Calculated properties

- SrBi2TiO6 [P4/mmm]: DFT-HSE06 largest local magnetic moment (spin contribution) 1.810 Bohr magnetons
- monoclinic ordered Hf0.5Zr0.5O2 [Pc], ε_biax = +0.5% in the (100) plane: DFT-PBE cell length a 5.060 Å, lattice parameter b 5.321 Å, c lattice constant 5.130 Å, mass density 8.025 g/cc, average nearest-neighbor distance 2.070 Å, shortest center-to-vertex distance in the Zr coordination polyhedron 2.049 Å
- hexagonal AlC4CrTi6 [P-6m2]: PET-OMat-S (machine-learned potential) formation energy -0.65 eV per atom
- tetragonal MoN2Si [P4/mmm]: PET-OMAD-S (machine-learned potential) volume per atom 9.6 Å3/atom
- rhombohedral AlBP2 [R3m]: DFT-PBEsol volume per atom 15.9 Å3/atom
- monoclinic Cl6GeK2Sn [Pm], ε_biax = +1.5% in the (100) plane: LAK volume per atom 30.4 Å3/atom
- tetragonal Ba2NbO6Ti [P4/mmm]: SCAN volume per atom 13.3 Å3/atom
- orthorhombic Co2PdPt [Pmmm]: EAM (force field) volume per atom 13.0 Å3/atom
- hexagonal CGeNb2 [P63/mmc], at the lattice parameters of Nb2CIn: SevenNet-0 (machine-learned potential) wavenumber of the lowest-lying optical phonon at the Brillouin zone centre (negative if imaginary) 26.40 1/cm
- orthorhombic ordered Si0.5Ge0.5 [Imm2]: DFT-PBE calculated band gap Eg 0.47 eV; vs lab value: Si0.5Ge0.5 (alloy, amorphous): optical gap 1.43 eV (film, hydrogenated a-Si,Ge:H, about 50 at.% Ge, magnetron sputtered, Tauc plot)
- orthorhombic C2Ge2Si3Sn [Pmm2]: GFN1-xTB (tight binding) (remark: without LO-TO splitting) highest Γ-point phonon frequency 663 1/cm
- hexagonal ordered Ni2Si0.5Ge0.5 [P-6m2]: DFT-PBE formation energy -0.38 eV per atom
- tetragonal HfO6Sr2Zr [P4/mmm], pressure: 10 GPa: DFT-PBEsol volume per atom 13.2 Å3/atom
- rhombohedral germanium monotelluride: DFT-PBEsol cell length a 4.157 Å, c lattice constant 10.41 Å, mass density 6.401 g/cc, average nearest-neighbor distance 2.835 Å; vs lab value: a = 4.17, c = 10.71 Å (rhombohedral), density 6.14 g/cm³
- trigonal selenium, -2% strain applied along the [0001] axis: PBE+D3(BJ) average transverse strain 1.211 %
- orthorhombic PdTi [Pmma], pressure: 9 GPa: DFT-PBEsol calculated band gap Eg 0.00 eV
- tetragonal gallium orthophosphate [I-4]: DFT-PBEsol (remark: doubtful) directionally averaged hole effective mass (harmonic mean) 4.511 m_e
- orthorhombic B5P6Sb [Amm2], at the lattice parameters of AlB5P6: PBE+D3(BJ) average nearest-neighbor distance 1.874 Å, average nearest-neighbor distance at the 3-coordinate Sb site 2.289 Å
- trigonal ordered Hf0.2Ti0.8Se2 [P-3m1], (0001)-plane biaxial strain: +2.4%, cell clamped out of plane: optB88-vdW density of states within about 0.4 eV of the Fermi energy 0.279 states/eV per atom, total energy per atom referenced to zero strain 11.26 meV atom⁻¹, average in-plane stress (tensile positive) 3.077 GPa
- hexagonal AlPt2 [P63/mmc]: DFT-PBEsol formation energy -0.81 eV per atom; vs lab value: AlPt2 (Pmma): formation enthalpy -264 kJ/mol (quoted from the de Boer 1988 and Pretorius 1991 compilations)
- CuZr [Pm-3m]: EAM (force field) (remark: doubtful) energy relative to the Cm phase -90.05 meV atom⁻¹
- orthorhombic NiPdSi2 [Pmn21]: DFT-PBEsol bulk modulus K 171 GPa
- Cu2ZnGeTe4 [I-42m], +1.5% uniaxial strain along [001]: DFT-r2SCAN total energy per atom referenced to zero strain 0.934 meV atom⁻¹, σ (uniaxial, tension positive) 0.719 GPa
- rutile WO2 [P42/mnm]: WC volume per atom 11.1 Å3/atom; vs lab value: WO2 (P21/c): volume 11.09 Å³/atom (diffraction)